First-principles data

Be_Bi in Bi₂Si₃O₉ [P6₃/m] (sublattice concentration 1/4) was studied in HSE06 (remark: doubtful: a missing or small moment may come from starting with too little spin, or none), where its theoretical largest eigenvalue gap in the neighborhood of the Fermi level equals 5.479 eV and its theoretical E_gap (HOMO-LUMO) equals 0.000 eV.
Within PBEsol, Fe_V in zircon-type VLuO₄ [I4₁/amd] (sublattice concentration 1/6) (remark: doubtful) is found to have a theoretical largest eigenvalue gap in the neighborhood of the Fermi level of 0.553 eV. As measured, undoped VLuO4 (I41/amd) has a band gap of 3.76 eV (optical absorption).
Within CAM-B3LYP, As_S (5-fold site) in SnSrS₃ [Cmcm] (sublattice concentration 1/18) is found to have a theoretical largest eigenvalue gap in the neighborhood of the Fermi level of 3.406 eV, a theoretical E_gap (HOMO-LUMO) of 3.406 eV, a total spin moment m_s of the cell of 1 μ_B and a highest spin magnetic moment among all atomic sites of 0.547 μ_B.
CdZn3SeTe3 [R3m] was studied in BEEF-vdW, where its theoretical largest eigenvalue gap in the neighborhood of the Fermi level equals 0.719 eV and its theoretical E_gap (HOMO-LUMO) equals 0.719 eV.
Within HISS, a two-dimensional (2D) nanosheet of Hf₃S₄Se₂ is found to have a theoretical largest eigenvalue gap in the neighborhood of the Fermi level of 2.246 eV and a theoretical E_gap (HOMO-LUMO) of 2.246 eV.
Rh_W in tetragonal WO₃ [P4/nmm] (sublattice concentration 1/8) was studied in optPBE-vdW, where its theoretical largest eigenvalue gap in the neighborhood of the Fermi level equals 0.865 eV and its theoretical E_gap (HOMO-LUMO) equals 0.090 eV. As measured, undoped WO3 (phase not stated) has a band gap of 2.7 eV (indirect, approximate).
Within r2SCAN+D4+SOC, a neutral Se vacancy (site 5 of 5) in Mg2Cd4SSe5 [Pm] (48-atom cell) is found to have a theoretical largest eigenvalue gap in the neighborhood of the Fermi level of 1.591 eV and a theoretical E_gap (HOMO-LUMO) of 1.591 eV.
S substituting for I (site 4 of 4) in CsFeI4 [P21/c] (1 in 16) was studied in DD-RSH-CAM (remark: not the ground state), where its theoretical largest eigenvalue gap in the neighborhood of the Fermi level equals 2.838 eV, its theoretical E_gap (HOMO-LUMO) equals 2.838 eV, its total spin moment m_s of the cell equals 19 μ_B and its highest spin magnetic moment among all atomic sites equals 4.285 μ_B.
Within r²SCAN, Fe_W in WSrO₄ [C2/c] (sublattice concentration 1/4) is found to have a theoretical largest eigenvalue gap in the neighborhood of the Fermi level of 1.797 eV and a theoretical E_gap (HOMO-LUMO) of 1.797 eV.
Tl_Al (site 1 of 5) in Al₅Ga₂InAs₈ [Cm] (sublattice concentration 1/10) was studied in GW (G0W0@r2SCAN), where its theoretical largest eigenvalue gap in the neighborhood of the Fermi level equals 1.713 eV and its theoretical E_gap (HOMO-LUMO) equals 1.713 eV.
Cd6SeTe5 [R3] was studied in PBE0, where its theoretical largest eigenvalue gap in the neighborhood of the Fermi level equals 2.068 eV and its theoretical E_gap (HOMO-LUMO) equals 2.068 eV.
MnCa₂Br₆ [P3̄1m] was studied in r²SCAN, where its theoretical largest eigenvalue gap in the neighborhood of the Fermi level equals 3.352 eV and its theoretical E_gap (HOMO-LUMO) equals 3.352 eV.
Within HISS, SnSr₂O₄ [Cmce] is found to have a theoretical largest eigenvalue gap in the neighborhood of the Fermi level of 5.657 eV and a theoretical E_gap (HOMO-LUMO) of 5.657 eV. When it is measured, the optical gap is 4.6 eV (roughly, at an unstated temperature, by optical absorption).
Al₅InN₄As₂ [R3] was studied in HSE06, where its theoretical largest eigenvalue gap in the neighborhood of the Fermi level equals 1.443 eV and its theoretical E_gap (HOMO-LUMO) equals 1.443 eV.
Sb substituting for Ge (site 1 of 2) in Al2Ge2O7 [P21/m] (1 in 8) was studied in PBEsol, where its theoretical largest eigenvalue gap in the neighborhood of the Fermi level equals 1.736 eV and its theoretical E_gap (HOMO-LUMO) equals 0.000 eV.
Within HSE06, neutral Liᵢ in ZnBaO₂ [Cmcm] (supercell of 32 atoms) is found to have a theoretical largest eigenvalue gap in the neighborhood of the Fermi level of 3.785 eV and a theoretical E_gap (HOMO-LUMO) of 0.000 eV.
Neutral V_S (site 6 of 6) in ZnCd₇S₆Se₂ [P3m1] (supercell of 48 atoms) was studied in HSE06, where its theoretical largest eigenvalue gap in the neighborhood of the Fermi level equals 1.808 eV and its theoretical E_gap (HOMO-LUMO) equals 1.808 eV.
Within PBE0, Sn₂Mg₂GeO₈ [C2/m] is found to have a theoretical largest eigenvalue gap in the neighborhood of the Fermi level of 4.858 eV and a theoretical E_gap (HOMO-LUMO) of 4.858 eV.
Within rSCAN, Fe_Mn in MnTiO₄ [I4̄m2] (sublattice concentration 1/5) is found to have a theoretical largest eigenvalue gap in the neighborhood of the Fermi level of 0.336 eV and a theoretical E_gap (HOMO-LUMO) of 0.336 eV.
Si₆CGe₅ [C222] was studied in HSE06, where its theoretical largest eigenvalue gap in the neighborhood of the Fermi level equals 0.602 eV and its theoretical E_gap (HOMO-LUMO) equals 0.602 eV.
Within PBEsol+D3(BJ), Se substituting for S (next to 2 Ba and 4 Sr) in BaSr3S4 [Cmmm] (1 in 16) is found to have a theoretical largest eigenvalue gap in the neighborhood of the Fermi level of 2.208 eV and a theoretical E_gap (HOMO-LUMO) of 2.208 eV.
Within r²SCAN, Te substituting for Br in CuGaBr4 [I-4] (1 in 20) is found to have a theoretical largest eigenvalue gap in the neighborhood of the Fermi level of 1.534 eV and a theoretical E_gap (HOMO-LUMO) of 0.487 eV.
Neutral V_Te (site 1 of 7) in ordered ZnSe₀.₁₂₅Te₀.₈₇₅ [P3m1] (supercell of 48 atoms) was studied in PBEsol, where its theoretical largest eigenvalue gap in the neighborhood of the Fermi level equals 0.644 eV and its theoretical E_gap (HOMO-LUMO) equals 0.644 eV.
Ba2HoNbO6 [Fm-3m] was studied in PBEsol, where its theoretical largest eigenvalue gap in the neighborhood of the Fermi level equals 0.744 eV and its theoretical E_gap (HOMO-LUMO) equals 0.744 eV.